crystal  space group  system  theory  remark  result  measured
NbTaAl₂O₈  Cm, no. 8  -  HSE06@PBE  -  theoretical energy gap 4.99 eV  -
InCu  R3̄m, no. 166  -  r2SCAN+rVV10  -  atomic volume 17.4 Å3/atom  -
SnKCsF₆  P3m1, no. 156  -  PBEsol  -  atomic volume 17.5 Å3/atom  -
Fe₈WMoNb₂  P3m1, no. 156  -  LDA  doubtful: it includes the strain energy of another functional's geometry  heat of formation -0.22 eV atom⁻¹  -
rocksalt calcium oxide  Fm3̄m, no. 225  +3% biaxial strain in the (001) plane, other dimensions held  PBEsol  -  theoretical energy gap 3.47 eV  unstrained CaO (Fm-3m): band gap 6.9 eV (direct, optical)
In2Ga3Sb5  R3m  -  r2SCAN  doubtful  N(E) within ~0.2 eV of E_F 0.013 states/eV per atom  -
AlFe₄Gd  P6/mmm, no. 191  -  PBE+U  -  atomic volume 15.1 Å3/atom  -
Ni₂Sr₃O₆  R3̄c, no. 167  -  PBE+U  -  magnetic moment per atom 0.18 Bohr magnetons per atom  -
clinopyroxene CoCaSi₂O₆  -  +1% uniaxial strain along [010]  MACE-MPA-0 (machine-learned potential)  -  E_strained − E_unstrained 0.411 meV per atom; uniaxial normal stress (compression negative) 1.151 GPa  -
ordered Hf₀.₅Zr₀.₅O₂  P2₁/m, no. 11  -  SevenNet-l3i5 (machine-learned potential)  -  heat of formation -3.40 eV atom⁻¹  -
tetragonal silicon disulfide  -  -0.75% biaxial strain in the (001) plane  GW (G0W0@PBE)  -  theoretical direct band gap 4.084 eV  -
HS  P6₃mc, no. 186  -  HSE03  -  theoretical energy gap 0.00 eV  -
ordered Mg₀.₅Hg₀.₅Se  P3m1, no. 156  -1.5% uniaxial strain along [1-100]  GW (G0W0@PBE)  -  theoretical energy gap 0.79 eV  -
SnCdF₆  R3̄, no. 148  -  revPBE  -  atomic volume 16.5 Å3/atom  volume 15.06 Å³/atom (diffraction)
Al₃ScC₃  P6₃/mmc, no. 194  -  r2SCAN  without LO-TO splitting  highest optical phonon frequency at Γ 837 1/cm  -
Bi2TaSbO8  Immm  -  PBE  -  atomic volume 14.7 Å3/atom  -
copper indium oxide (CuInO₂)  P3m1, no. 156  +1% uniaxial strain along [0001]  PET-OMAD-S (machine-learned potential)  -  atomic volume 13.7 Å3/atom  unstrained CuInO2 (R-3m): volume 13.60 Å³/atom (diffraction)
Pb2SnNbO6  P4/mmm  -  PBEsol  -  mass density 8.857 g/cm^3; avg. NN distance r_NN 2.182 Å; unit cell dimension a 4.077 Å; length of lattice vector c 8.144 Å; mean distance between the tin site and the 6 closest atoms 2.059 Å  -
NaI  Fm-3m  -1.2% biaxial strain in the (001) plane  LDA  -  theoretical direct band gap 3.913 eV  unstrained NaI (Fm-3m): band gap 5.8 eV
Ta₃S₄  P6₃/m, no. 176  -  SevenNet-l3i5 (machine-learned potential)  -  atomic volume 19.2 Å3/atom  -
rock-salt YAs  Fm-3m  -  PBE+SOC  -  N(E) within ~0.2 eV of E_F 0.110 states/eV per atom  -
nickel monoboride (NiB)  P6₃/mmc, no. 194  +2% biaxial strain in the (0001) plane  PET-OMat-S (machine-learned potential)  without LO-TO splitting  highest optical phonon frequency at Γ 1189 1/cm  -
BiCo₂AgO₄  P4/nmm, no. 129  -  PBE+U  -  heat of formation -1.09 eV atom⁻¹  -
MoVC2  Pmma  +1% biaxial strain in the (010) plane  PBE  -  theoretical energy gap 0.00 eV  -